DFT results

## tetragonal Hf2TiCN2 (I4/mmm)
r²SCAN results
remark: doubtful: it includes the strain energy of another functional's geometry
formation energy: -1.74 eV per atom

## orthorhombic In4Al2B2Sb3As5 (Amm2)
LDA results
volume: 23.9 Å³ per atom

## tetragonal Ca2ZrTiO6 (P4/mmm)
GGA-PBE results
formation energy: -3.10 eV per atom

## Fe2AsSb (Amm2), +1% biaxial strain in the (001) plane
PET-OMat-S (machine-learned potential) results
volume: 16.0 Å³ per atom

## rhombohedral ordered CsBa1.5Sr1.5 (R3m), +1% uniaxial strain along [0001]
GGA-PBE results
density of states within about 0.2 eV of the Fermi level: 1.664 states/eV per atom
energy relative to the unstrained cell: 0.223 meV/atom
uniaxial stress, positive in tension: 0.159 GPa

## orthorhombic Li3FeN2 (Ibam)
GGA-PBE results
net magnetic moment: 0.15 μB per atom

## rhombohedral BaTiO3
GGA-PBEsol results
lowest optical phonon at the zone centre (negative if imaginary): 171.2 cm⁻¹
mean electronic relative permittivity: 5.966
long-wavelength refractive index (mean over directions): 2.442
birefringence (extraordinary less ordinary index): -0.101
experimental value: BaTiO3 (perovskite): refractive index = 2.4 (single crystal, n0); BaTiO3 (tetragonal perovskite, P4mm): electronic permittivity = 5.3 (single crystal, ellipsometry); BaTiO3 (tetragonal, P4mm): size of the birefringence = 0.073 (single crystal, 293 K, average of four crystals, optically negative)

## hexagonal ordered MoSe1.5Te0.5 (P-6m2), P3m1 order with 15% unlike pairs
r²SCAN results
hole mass (harmonic mean over directions): 1.043 m_e

## trigonal TaWMoS6 (P3m1)
vdW-DF-cx results
remark: doubtful: it includes the strain energy of another functional's geometry
formation energy: -1.24 eV per atom

## cubic TaAl (Pm-3m)
PET-OMAD-S (machine-learned potential) results
formation energy: 0.08 eV per atom
experimental value: TaAl (phase not stated): formation enthalpy = -19.2 kcal/mol (298 K)

## monoclinic K2La2SiC3O12 (Pm), +0.75% biaxial strain in the (001) plane
GGA-PBEsol results
lattice constant a: 6.382 Å
lattice constant b: 5.331 Å
lattice constant c: 8.216 Å
density: 3.636 g/cm³
mean distance to the nearest neighbour: 1.605 Å
shortest distance from C to its first shell of neighbours: 1.272 Å

## WMoGe2Si2 (Cm), +2.4% biaxial strain in the (010) plane, other dimensions held
GGA-PBEsol results
density of states within about 0.2 eV of the Fermi level: 0.202 states/eV per atom
energy relative to the unstrained cell: 24.05 meV/atom
mean in-plane stress, positive in tension: 10.68 GPa